NaLi₂IrH₆ (No. 164) / SevenNet-0 (machine-learned potential) / volume 12 Å³ per atom
C₄S₆ (No. 14) / r²SCAN+D3(BJ) / volume 19 Å³ per atom; vs measured: volume = 19.62 Å³/atom (293 K, diffraction)
BaAg₂GeS₃Se (No. 4) / PET-OMat-S (machine-learned potential) / volume 26 Å³ per atom
TaNbPd4 (Cmmm), +1% biaxial strain in the (001) plane / HSE06 / volume 16 Å³ per atom